Calculated properties

With HSE06, we obtain for Cr₂Te₃ [R3̄] (uniaxial [0001] strain of +2.4%) a magnetic moment of 0.02 Bohr magnetons per atom. Experimentally, unstrained Cr2Te3 (P-31c) has a net moment of 0.8 μB/atom (from magnetisation measurements).

Calculations on HfCoSi₂ [Pmmm] (cell parameters taken from HfTiSi₂) with PBE yield a magnetic moment of 0.17 Bohr magnetons per atom.

Calculations on InVSi₂O₆ [C2/c] with PBE+U yield a magnetic moment of 0.20 Bohr magnetons per atom.

With LDA, we obtain for HgMnTe₂ [P4̄m2] (biaxially strained by +1.5% in the (001) plane) a magnetic moment of 0.00 Bohr magnetons per atom.

With PBE+SOC, we obtain for NiSi [Pm3̄m] (cell parameters taken from NiGa) a magnetic moment of 0.00 Bohr magnetons per atom.

Calculations on Ba2Mg17Co4 [I-42m] with PBE yield a magnetic moment of 0.00 Bohr magnetons per atom.

Calculations on MgMn₂Se₄ [Fd3̄m] with r²SCAN+rVV10 yield a magnetic moment of 1.14 Bohr magnetons per atom.

With PBE, we obtain for RhCoAl₂ [P4/mmm] a magnetic moment of 0.05 Bohr magnetons per atom.

With r2SCAN, we obtain for CrCdSTe [P3m1] (uniaxial [11̄00] strain of +1%) a magnetic moment of 0.97 Bohr magnetons per atom.

With PBE+U, we obtain for EuPtSb [Pnma] a magnetic moment of 0.00 Bohr magnetons per atom.

With SCAN, we obtain for Fe₂Pt₃Ni₃ [P4̄m2] a magnetic moment of 1.31 Bohr magnetons per atom.

Calculations on CrSSe [P3m1] with PBEsol yield a magnetic moment of 0.72 Bohr magnetons per atom.

Calculations on Fe6GeSi [P4/mmm] (+1% biaxial strain in the (001) plane) with PBE yield a magnetic moment of 1.58 Bohr magnetons per atom.

With r2SCAN, we obtain for BaCrSi₃O₉ [P6̄c2] a magnetic moment of 0.00 Bohr magnetons per atom.

Calculations on AgFeO₂ [Cmcm] with r²SCAN+rVV10 yield a magnetic moment of 0.00 Bohr magnetons per atom.

Calculations on WReS₂Se₂ [P6̄m2] with r2SCAN yield a magnetic moment of 0.13 Bohr magnetons per atom.